Calculated properties

formula & symmetry & case & functional & remark & atomic volume [Å³ per atom] & measured \\
\hline
In1 O4 Sb1 & Cmcm & - & HSE06 hybrid DFT & - & 14.7 & - \\
ordered Mg$_{0.5}$Zn$_{0.5}$Se & R$\bar{3}$m & - & HISS & - & 19.6 & - \\
hcp Fe & P6$_{3}$/mmc & - & DFT (PBEsol) & - & 9.8 & Fe (Im-3m): volume 11.64 Å³/atom (10 K, diffraction) \\
Ga3 Gd1 O6 & R3 & under uniaxial strain of +2.4% in the [0001] direction & r2SCAN meta-GGA & - & 10.9 & - \\
YAuS2 & C2/m & - & r2SCAN meta-GGA & - & 26.7 & - \\
Au5 V3 & Amm2 & - & HSE06 hybrid DFT & doubtful & 17.3 & - \\
RbKNa2Se2 & P4mm & - & r2SCAN meta-GGA & - & 30.0 & - \\
C1 Cu6 Mg2 & Fm$\bar{3}$m & - & PET-MAD-S 1.6 (machine-learned potential) & - & 12.2 & - \\
Ag10 In1 Sn1 & C2/m & - & HSE06 hybrid DFT & - & 18.5 & - \\
tetradymite-type Bi$_{2}$Te$_{2}$Se & - & - & r2SCAN+D4 & - & 33.3 & - \\
Al1 N5 Sc2 Y2 & R3m & under uniaxial strain of +2% in the [1$\bar{1}$00] direction & CAM-B3LYP+SOC & - & 12.1 & - \\
MnP-type PdSn & - & - & r2SCAN meta-GGA & - & 19.5 & volume 18.74 Å³/atom (diffraction) \\
Bi1 Nb4 Rh4 Sb3 & P$\bar{4}$3m & - & DFT (PBEsol) & - & 19.6 & - \\
ordered Sn$_{0.125}$Si$_{0.875}$ & I$\bar{4}$2m & -1% biaxial strain parallel to (001) & DFT (PBEsol) & - & 21.3 & - \\
Hg1 N1 Zr2 & Cmcm & - & DFT (PBEsol) & - & 16.4 & - \\
Ag1 Bi1 Eu1 & P6$_{3}$mc & - & HSE06 hybrid DFT & - & 28.9 & Ag1 Bi1 Eu1 (P63/mmc): volume 27.94 Å³/atom (diffraction) \\
Ga2 Ge3 In1 La3 Y3 & C2 & +3% biaxial strain parallel to (001) & DFT (PBEsol) & - & 26.4 & - \\
Al1 As1 Ga1 In2 N3 & Cm & - & DFT (PBEsol) & - & 15.7 & - \\
Co1 Mg1 O2 & P4/mmm & - & SOGGA & not the ground state & 9.0 & - \\
As1 Ge5 Ti3 & C2 & - & DFT (PBEsol) & - & 15.4 & - \\
Ba1 Mg1 Si1 & Pnma & - & DFT-LDA & - & 25.9 & Ba1 Mg1 Si1 (P4/nmm): volume 27.88 Å³/atom (diffraction) \\
Cs2 F6 Na1 Zn1 & Fm$\bar{3}$m & under an applied pressure of 16 GPa & HSE06 hybrid DFT & - & 13.5 & - \\
B1 Ca1 Pt3 & P$\bar{6}$m2 & - & r2SCAN meta-GGA & - & 15.5 & - \\
D019 MoRh$_{3}$ & P6$_{3}$/mmc & - & TM & - & 14.0 & volume 14.02 Å³/atom (diffraction) \\
Mo1 P1 & P$\bar{6}$m2 & - & DFT (PBEsol) & - & 14.1 & volume 14.35 Å³/atom (diffraction) \\
Al2 As4 Ga5 Sb3 & R3m & - & DFT (PBEsol) & - & 25.3 & - \\
Cu5 Si1 & P$\bar{6}$2m & under uniaxial strain of -2% in the [11$\bar{2}$0] direction & HISS & - & 11.9 & - \\
Bi2Ti4O11 & C2/m & +1% biaxial strain in the (001) plane & PET-OMat-S (machine-learned potential) & - & 12.7 & unstrained Bi2Ti4O11 (C2/m): volume 12.24 Å³/atom (diffraction) \\
NbAs & I41md & -2.4% biaxial strain in the (100) plane & r2SCAN meta-GGA & - & 17.2 & unstrained NbAs (I41md): volume 17.39 Å³/atom (diffraction) \\
ordered In$_{0.5}$Al$_{0.5}$P & P$\bar{4}$m2 & - & BLYP & - & 24.5 & - \\
Nb1 Pt2 & P6/mmm & under an applied pressure of 12 GPa & HSE06 hybrid DFT & - & 15.3 & Nb1 Pt2 (Immm) at ambient pressure: volume 15.60 Å³/atom (diffraction) \\
BSeF & Amm2 & - & rVV10 & - & 19.4 & - \\